In the lab, Ru (P63/mmc) shows a work function of 5.4 eV ((0001) face). According to r2SCAN, the (0001) surface of Ru (R-3m) (4.3 Å film) has a work function of 5.06 eV.

At the HISS level, In2GaAl2As5 (I-4m2) shows a computed maximum bandgap in the neighbourhood of the Fermi energy of 1.653 eV and a computed highest occupied to lowest unoccupied eigenvalue gap of 1.653 eV.

At the HSE06+D3 level, a 2D slab of monoclinic ordered Hf0.8Zr0.2Se2 (C2/m, No. 12) (2 layers) shows a cleavage energy E_cl of 0.26 J/m².

At the PBEsol level, the tetragonal PdSe(101) surface (P4_2/mmc, No. 131) (6.3 Å film) shows a surface formation energy of 0.51 J/m².

According to r2SCAN+D3(BJ)-ATM, the neutral point defect Vac_Cd in tetragonal Rb2MgCdF6 (P4/mmm, No. 123) (40-atom cell, from the pure elements) (remark: doubtful) has a formation energy E_f of 8.65 eV.

According to r2SCAN, the neutral point defect Vac_Sc in rhombohedral Sc2GeN (R-3m, No. 166) (28-atom cell) has a near-Fermi-level density of states (DOS, window half-width ≈ 0.4 eV) of 0.305 states/eV per atom.

At the MS-B86bl level, Fe substituting for Pt in SnPtO4 (I41md) (12.5% Fe) shows a net spin magnetisation per cell of 1.938 Bohr magnetons and a maximum local spin moment of 1.338 Bohr magnetons.

According to PBEsol, tetragonal CoPtNiAl3 (P4/mmm, No. 123) has a near-Fermi-level density of states (DOS, window half-width ≈ 0.4 eV) of 0.445 states/eV per atom.

At the PBEsol level, orthorhombic ordered Mg0.5Zn0.5Te (Pna2_1, No. 33) shows a cell volume per atom of 30.6 Å^3/atom.

At the r2SCAN level, the monoclinic Y6C2NTe3(010) surface (C2/m, No. 12) (16.9 Å film) shows a work function of 3.11 eV.

At the r2SCAN+D3(BJ) level, a 2D slab of monoclinic HfZrS3Te (Pm, No. 6) (1 layer) shows an E_vac − E_VBM of 5.23 eV.

At the SOGGA level, the neutral point defect Vac_Sr (site 2 of 2) in trigonal Sr3TaTi2O9 (P-3m1, No. 164) (30-atom cell, from the pure elements) (remark: doubtful: it includes the strain energy of another functional's geometry) shows a formation energy E_f of 3.87 eV.

At the r2SCAN level, a neutral Al vacancy (site 3 of 5) in Zn3GaAl12 (P4/mmm) (32-atom cell) shows a near-Fermi-level density of states (DOS, window half-width ≈ 0.4 eV) of 0.360 states/eV per atom.

At the AM05 level, a neutral Hf vacancy in HfNi2As2 (P-3m1) (30-atom cell, from the pure elements) (remark: doubtful: it includes the strain energy of another functional's geometry) shows a formation energy E_f of 3.19 eV.

According to MS-PBEl, δ′-NbN has a near-Fermi-level density of states (DOS, window half-width ≈ 0.4 eV) of 0.201 states/eV per atom.

At the HSEsol level, the point defect Ti_V (13-fold site) in a sheet of V3S2 (6.67% Ti) shows a near-Fermi-level density of states (DOS, window half-width ≈ 0.4 eV) of 0.476 states/eV per atom.

At the PBEsol level, tetragonal NbVCo2 (P4/mmm, No. 123) shows a lattice parameter a of 2.773 Å and a unit cell dimension c of 6.523 Å.

At the HSE06 level, monoclinic ordered PbS0.25Se0.75 (C2/m, No. 12) shows a cell volume per atom of 28.6 Å^3/atom.

At the PBEsol level, the (111) surface of Y6In2N (Fm-3m) (5.5 Å film) shows a work function of 3.66 eV.

According to PET-OMAD-S (machine-learned potential), the point defect Pd_Au (next to 2 Au and 10 Cu) in orthorhombic Au3Cu13 (Amm2, No. 38) (1 in 6) has a ΔE_sub of -0.35 eV.

According to r2SCAN, tetragonal Cs2CuAuI6 (I4/mmm, No. 139) has an effective mass of electrons of 0.44 m₀.

At the r2SCAN+SOC level, the neutral point defect H_i in tetragonal Pd3Sn (I4/mmm, No. 139) (32-atom cell) shows a near-Fermi-level density of states (DOS, window half-width ≈ 0.4 eV) of 0.357 states/eV per atom.

According to vdW-DF3-opt1, the point defect P_Te (3-fold site) in rhombohedral GeBi2Te4 (R-3m, No. 166) (1 in 16) has a ΔE_sub of 1.07 eV.

According to GW (G0W0@r2SCAN), the point defect Te_Cl (site 1 of 2) in triclinic CuGaCl2I2 (P1, No. 1) (1 in 12) has a computed maximum bandgap in the neighbourhood of the Fermi energy of 1.925 eV and a computed highest occupied to lowest unoccupied eigenvalue gap of 1.733 eV.

According to rVV10, a 2D slab of monoclinic HfZrPtSe6 (Cm, No. 8) (2 layers) has an electron affinity χ of 4.84 eV.

At the r2SCAN+D3(BJ) level, the neutral point defect Vac_In (10-fold site) in tetragonal CaPd2In7 (I4/mmm, No. 139) (30-atom cell) shows a near-Fermi-level density of states (DOS, window half-width ≈ 0.4 eV) of 0.398 states/eV per atom.

According to HSE06, orthorhombic LaZn2GaGe (Imm2, No. 44) has a near-Fermi-level density of states (DOS, window half-width ≈ 0.2 eV) of 0.226 states/eV per atom.

At the MVS level, the tetragonal HfGaAl(001) surface (P4/nmm, No. 129) (7.0 Å film) shows a near-Fermi-level density of states (DOS, window half-width ≈ 0.2 eV) of 0.708 states/eV per atom.

According to HSE06, the rhombohedral ScInSe2(11-20) surface (R3m, No. 160) (9.6 Å film) has an E_vac − E_VBM of 4.99 eV.

At the PBEsol+DMFT level, the point defect Sc_Ti in rocksalt TiN (Fm-3m, No. 225) (12.5% Sc) shows a largest local d moment surviving at long times in the paramagnet of 0.091 Bohr magnetons and a largest instantaneous d-shell moment m_inst of 1.424 Bohr magnetons.

At the PBEsol level, S substituting for P (9-fold site) in Ca2Ni12P7 (P-6) (1 in 14) shows a ΔE_sub of 0.42 eV.

At the r2SCAN level, Ag substituting for Pd (site 4 of 4) in YPd9In2 (P4/mmm) (1 in 18) shows a near-Fermi-level density of states (DOS, window half-width ≈ 0.4 eV) of 0.548 states/eV per atom.